Calculated properties

According to r2SCAN, AgAl3 intermetallic (Pmmn) has an average DOS within approximately ±0.2 eV of the Fermi level of 0.280 states/eV per atom.
Experiment gives unstrained C10H14MgN4O8 (P-1) a volume of 9.69 Å³/atom (293 K, diffraction). According to rVV10, C10H14MgN4O8 (P-1) (+1.5% (001) biaxial strain) has a V/N of 9.5 Å³/atom.
According to r2SCAN, Pt2Cu2Zn intermetallic (R-3m) has an average DOS within approximately ±0.2 eV of the Fermi level of 0.409 states/eV per atom, a Hill-averaged shear modulus GH of 65.91 GPa, a VRH Young's modulus of 177.3 GPa, a c11 of 334.4 GPa, a c12 of 143.0 GPa and a c13 of 122.0 GPa.
At the r2SCAN level, Cu2MgSnS3Se (Cc) shows a calculated band gap of 0.00 eV.